Computed values

rVV10 predicts that NiFBr (P2_1/m) has a highest phonon frequency at q = 0 for the cell used in the calculation of 352.3 cm-1 and a maximum local spin moment of 1.531 μ_B. PBEsol gives Cd4SSe2Te (P2/m) a lowest q = 0 optical phonon frequency ν_opt (minus sign if imaginary) of -47.77 cm-1. OFR2 predicts that BaZn2AgGa (I4mm) has an average DOS within approximately ±0.4 eV of the Fermi level of 0.511 states/eV per atom and an alloy formation enthalpy from the I4mm parent compounds BaZn3Ga and BaAg3Ga of -4.787 meV/atom. PBEsol gives Ca3Al4Ga2 intermetallic (P-62m) (remark: without LO-TO splitting) a top zone-centre optical mode of 267 cm-1. WC predicts that MgZr2Cu (P4mm) has a cell volume per atom of 19.3 Å³/atom. vdW-DF-cx gives the rubidium sodium magnesium fluoride Rb2NaMgF6 (Fm-3m) a B_0 of 38 GPa. HISS predicts that TaMn4Ru intermetallic (F-43m) ((111) in-plane biaxial strain of -1%) has a cell volume per atom of 11.9 Å³/atom. LDA gives blue gold (AuIn2) a formation energy per atom of -0.27 eV per atom. In experiments on it, the formation enthalpy is -18 kcal/mol, or -0.26 eV/atom (298.15 K). PBEsol gives CoSn2 (I4/mcm) a unit-cell parameter a of 6.278 Å, a unit-cell edge length c of 5.399 Å, a calculated density of 9.249 g/cm³ and an average distance from each atom to its closest neighbor of 2.701 Å. Experiment gives it a = 6.365, c = 5.457 Å (diffraction). SevenNet-l3i5 (machine-learned potential) gives the lithium gold telluride LiAuTe2 (P3m1) a cell volume per atom of 27.8 Å³/atom. r2SCAN gives hexagonal LiO (P63/mmc) (+2% biaxial strain in the (11-20) plane) a static relative permittivity of 9.6. HSE06+D3(BJ) gives cinnabar (mercury sulfide) (uniaxial strain ∥ [0001]: -0.75%) a calculated electronic band gap of 2.27 eV. Experiment gives unstrained HgS (α (cinnabar, hexagonal), P3121) a band gap of 2.0 eV.